Benchmark for Rb3Nb2AsSe11 (Cc)

Volume. In the lab it is 29.12 Å³/atom (diffraction). Calculations give 28.72 Å³/atom with DFT (PBEsol), 31.19 Å³/atom with LAK, 30.59 Å³/atom with AM05, 29.41 Å³/atom with optB88-vdW, 27.89 Å³/atom with revPBE+D3, 30.9 Å³/atom with hybrid DFT (HSE06), 34.34 Å³/atom with B3LYP, 32.78 Å³/atom with vdW-DF2, 35.46 Å³/atom with revPBE, 31.27 Å³/atom with PBE0, 29.07 Å³/atom with HSEsol, 30.54 Å³/atom with DFT (r2SCAN), 26.82 Å³/atom with DFT-LDA and 27.21 Å³/atom with HSE06+D3.